First-principles data

Ba6AgIn in P-6m2 / MACE-MPA-0 (machine-learned potential) / lowest optical phonon frequency at Γ (imaginary shown as negative) -37.04 cm-1
HfO2 in P2_1/c, fixed TiO2 cell / PBEsol / computed lowest direct band-gap energy E_dir 4.604 eV; vs observed: unstrained HfO2 (monoclinic, P21/c): smallest direct gap 5.61 eV (powder, 300 K, diffuse reflectance)
Sn2ZrTiO6 in Pmm2 / r2SCAN / computed energy band gap 1.78 eV
InAlO3 in R3c, (0001) plane strained biaxially by +2% / HSE06@PBE / computed lowest direct band-gap energy E_dir 3.561 eV
CdZn2S3 in P3m1, -3.6% axial strain along [1-100] at fixed cross-section / PET-OMat-S (machine-learned potential) / E_strained − E_unstrained 8.811 meV atom⁻¹ / σ (uniaxial, tension positive) -3.620 GPa
Cu2ZnSnSe4 in I-42m, (100) plane strained biaxially by +0.5% / PBE / lowest optical phonon frequency at Γ (imaginary shown as negative) 57.30 cm-1
stishovite (SiO2) in P4_2/mnm / GW (G0W0 from PBE) / computed energy band gap 8.53 eV; vs observed: optical gap 8.75 eV (single crystal, 290 K, optical absorption threshold)
Ga3Al2N5 in I-4m2, +2% axial strain along [100] at fixed cross-section / mBJ / computed lowest direct band-gap energy E_dir 3.200 eV; vs observed: Al0.4Ga0.6N (alloy, wurtzite, P63mc): band gap 4.22 eV (film, 295 K, optical transmission)
NaLaZrTiO6 in P2/m / PBE / volume per atom 12.9 Å3/atom
Ba2CaWO6 in I4/m / PBE (remark: doubtful) / directional harmonic mean hole mass ⟨1/m_h*⟩⁻¹ 5.573 m0
LiAgCSe3 in Cc, at 6 GPa / PBEsol / volume per atom 18.0 Å3/atom
Ga4AlP5 in Cm, (001) plane strained biaxially by +1% / PBE / cell length a 13.04 Å / b-axis length 3.933 Å / c lattice constant 9.530 Å / ρ_calc 3.622 g/cm3 / nearest-neighbor distance averaged over all atoms 2.388 Å / shortest Ga nearest-neighbour distance 2.387 Å